sphalerite (zinc(II) sulfide) was studied in DFT (PBE), where its volume equals 20.0 Å³ per atom. Experiment gives it a volume of 19.78 Å³/atom (diffraction). Hf3Rh3SiGe2 (space group P-6) was studied in DFT (r2SCAN), where its density of states within about 0.4 eV of the Fermi level equals 0.498 states/eV per atom. Within rev-vdW-DF2, the WTi(100) surface (space group Cmmm) (11.0 Å slab) is found to have a work function of 3.76 eV. Ir$_2$MoZrSi$_2$ (space group Pmn2$_1$) was studied in DFT (r2SCAN), where its formation energy equals -0.89 eV per atom. A neutral Ca vacancy in AlLaCaO$_4$ (space group I4mm) (35-atom cell, μ$_i$ = μ$_i$(pure element)) was studied in DFT (PBEsol) (remark: doubtful: it includes the strain energy of another functional's geometry), where its formation energy equals 8.50 eV. Within DFT (PBEsol), the MoNb(100) surface (space group Cmmm) (8.1 Å slab) is found to have a density of states within about 0.2 eV of the Fermi level of 1.122 states/eV per atom. Within DFT (PBEsol), BeCo$_2$Ti (space group Fm$\bar{3}$m) (remark: doubtful) is found to have a density of states within about 0.2 eV of the Fermi level of 0.171 states/eV per atom. Within DFT (PBE), HT-clinoenstatite magnesium metasilicate (remark: doubtful: it includes the strain energy of another functional's geometry) is found to have a formation energy of -2.80 eV per atom. As measured, MgSiO3 (α1) has a formation enthalpy of -1548.9 kJ/mol (298 K). Within hybrid DFT (HSE06), a neutral Sc vacancy (site 3 of 3) in AlGaSc$_3$N$_5$ (space group Cm) (30-atom simulation cell) is found to have a calculated widest gap near the Fermi level of 1.299 eV, a calculated gap between filled and empty levels of 0.000 eV and a largest spin moment on one atom of 0.635 μB. Within DFT (PBEsol), RbCsGe$_2$Cl$_6$ (space group Pm) is found to have a formation energy of -1.38 eV per atom. A neutral P vacancy in gallium orthophosphate (GaPO$_4$) (space group I$\bar{4}$) (30-atom simulation cell) was studied in DFT (PBEsol), where its mean outward shift of the defect site's first shell of neighbours equals -0.207 Å and its largest shift of a host atom equals 0.930 Å. Within PET-OMat-S (machine-learned potential), the SnSi$_5$(010) surface (space group Imm2) (slab thickness 5.9 Å, H-passivated) is found to have a surface energy relative to the bulk and H2 molecules of 0.080 J/m². Within PBE+D3, a two-dimensional crystal of Janus SnSSe (1L) (remark: doubtful: it includes the strain energy of another functional's geometry) is found to have a formation energy of -0.34 eV per atom. TiSnSi2O8 (space group P3) was studied in DFT (PBEsol), where its volume equals 19.4 Å³ per atom. Within DFT (PBEsol), CdBaAs$_2$O$_7$ (space group P$\bar{1}$) is found to have a volume of 14.7 Å³ per atom. Within HSE06@PBE, a sheet of ZrSeS2 (space group Pm) (2 layers) is found to have a calculated smallest direct gap of 1.689 eV.